At the r2SCAN level, YTi₂N₃ (I4/mmm) shows a volume per atom of 11.3 A^3/atom.
According to HSE06, Sc3Ir2Ga (P4/mmm) has a volume per atom of 17.2 A^3/atom.
At the r2SCAN level, Cd₄Hg₂S₃TeSe₂ (Cm) (ε_biax = -3.6% in the (001) plane) shows a volume per atom of 27.1 A^3/atom.
At the MACE-MPA-0+D3(BJ) (machine-learned potential) level, Cs₂NaTa₃O₉ (P-3m1) shows a volume per atom of 13.5 A^3/atom.
At the rMS-RPBEl level, La₂MgZnN (P4/mmm) (3 GPa) shows a volume per atom of 21.9 A^3/atom.
According to EAM (force field), ZrPtNi₄ (F-43m) (2.5 GPa) has a volume per atom of 12.5 A^3/atom.
At the r2SCAN level, Ta₂PtTi₃ (R-3m) shows a volume per atom of 16.8 A^3/atom.
At the r2SCAN+rVV10 level, La₅Ag (P4/mmm) (ε_biax = +1% in the (110) plane) shows a volume per atom of 32.8 A^3/atom.
According to r2SCAN, ordered Cd₀.₅Hg₀.₅S (P-4m2) (8 GPa) has a volume per atom of 23.1 A^3/atom.
As measured, Ta3S2 (Aem2) has a volume of 18.05 Å³/atom (diffraction). According to LDA, Ta₃S₂ (I4/mmm) has a volume per atom of 15.5 A^3/atom.
According to SevenNet-0 (machine-learned potential), Ge2MgSe2Te (Immm) has a volume per atom of 24.1 A^3/atom.
According to HSE06+D3(BJ), AuH₄WNS₄ (I-4) has a volume per atom of 15.6 A^3/atom.